[PBE+U] orthorhombic InVO4: formation energy = -2.22 eV per atom
[GGA-PBE] triclinic KMoS2 [P-1] (remark: doubtful: it includes the strain energy of another functional's geometry): formation energy = -0.86 eV per atom
[GGA-PBEsol] orthorhombic ZnCdTa2O7 [Imma]: formation energy = -2.24 eV per atom
[PET-MAD-S 1.6 (machine-learned potential)] Li3AuBr4 [I4/mmm]: formation energy = -1.35 eV per atom
[GGA-PBE] orthorhombic Pb2Cd3S4Se [Imm2]: formation energy = -0.55 eV per atom
[PET-MAD-S 1.6 (machine-learned potential)] trigonal Mg4SSe2Te [P3m1]: formation energy = -1.40 eV per atom
[GGA-PBEsol] hexagonal CrP [P6_3/mmc]: formation energy = -0.60 eV per atom; vs measured: CrP (Pnma): formation enthalpy -124 kJ/mol (give or take 0.044, at 298 K, by chemical transport)
[r2SCAN+D3(BJ)] GaInAsSb [Pmm2] (remark: doubtful: it includes the strain energy of another functional's geometry): formation energy = -0.27 eV per atom
[rev-vdW-DF2] CdSnSe2 [P4mm]: formation energy = -0.25 eV per atom
[rev-vdW-DF2] monoclinic BiSbSeTe2 [Cm] (remark: doubtful: it includes the strain energy of another functional's geometry): formation energy = -0.22 eV per atom
[PET-MAD-S 1.6 (machine-learned potential)] tetragonal Ta2Se5 [I4/mmm]: formation energy = -0.30 eV per atom
[PBE+U] tetragonal V2BiO6 [P4_2/mnm]: formation energy = -2.11 eV per atom
[r2SCAN+rVV10] ZrSn2SSe5 [P3m1] (remark: doubtful: it includes the strain energy of another functional's geometry): formation energy = -0.86 eV per atom
[GGA-PBEsol] monoclinic HfZrO4 [C2]: formation energy = -3.55 eV per atom
[r²SCAN] trigonal SiGe11 [P3m1] (remark: doubtful: it includes the strain energy of another functional's geometry): formation energy = 0.03 eV per atom
[PET-OMat-S (machine-learned potential)] In2Al4PAs5 [P3m1]: formation energy = -0.14 eV per atom